Calculated properties

NaLaMgWO6 (space group C2/m) by r2SCAN → atomic volume 12.0 Å^3/atom [lab value: volume 12.05 Å³/atom (diffraction)]
GaPt2Si2 (space group No. 194) by r2SCAN → atomic volume 16.3 Å^3/atom
half-Heusler MgPtSb by r2SCAN → atomic volume 20.8 Å^3/atom
Ca7NaSe16Sn4 (space group No. 12) by HSEsol → atomic volume 28.0 Å^3/atom
As2Te2S (space group R-3m) by HSE06+D3 → atomic volume 23.6 Å^3/atom
CrGeS3 (space group No. 148) by r2SCAN+rVV10 → atomic volume 19.4 Å^3/atom
Ir8La16Ni7O48Pb (space group No. 2) by r2SCAN+U → atomic volume 12.6 Å^3/atom
ScCd2 (space group Cmcm) by r2SCAN → atomic volume 21.5 Å^3/atom
CdS4Zn3 (space group No. 121) by HSE06+D3 → atomic volume 20.4 Å^3/atom
BrOTb (space group No. 129) by r2SCAN → atomic volume 21.1 Å^3/atom
CrFe3Zr2 (space group No. 6) by r2SCAN → atomic volume 15.2 Å^3/atom
Ag2Sn3Sr2 (space group No. 63) by r2SCAN+rVV10 → atomic volume 27.1 Å^3/atom
Ca8Mg8ZrO4(AsO4)7F8 (space group C2) by r2SCANh → atomic volume 12.3 Å^3/atom
geikielite (MgO3Ti) by r2SCAN+rVV10 → atomic volume 10.1 Å^3/atom [lab value: volume 10.25 Å³/atom (diffraction)]
Ca8CoNb8NiO24 (space group No. 2), no spin by r2SCAN → atomic volume 12.0 Å^3/atom
NiPRh (space group No. 129) by r2SCAN → atomic volume 11.8 Å^3/atom
Ba4Rh (space group No. 65) by r2SCAN+rVV10 → atomic volume 50.6 Å^3/atom
CrLiO4Ti (space group No. 95) by r2SCAN+U → atomic volume 10.3 Å^3/atom
M-YTaO4 (space group C2/c) by r2SCAN → atomic volume 12.3 Å^3/atom [lab value: YTaO4 (P2/c): volume 12.21 Å³/atom (diffraction)]
AuAsO4 (space group C2/c) by r2SCAN → atomic volume 15.4 Å^3/atom
GaLa5Sn2 (space group No. 140) by r2SCAN+rVV10 → atomic volume 32.0 Å^3/atom
In2AlAs3 (space group I-4m2) by r2SCAN+rVV10 → atomic volume 26.2 Å^3/atom
Sc2TaN3 (space group Pnma) by r2SCAN → atomic volume 10.9 Å^3/atom
F5SrY (space group No. 15) by r2SCAN → atomic volume 13.6 Å^3/atom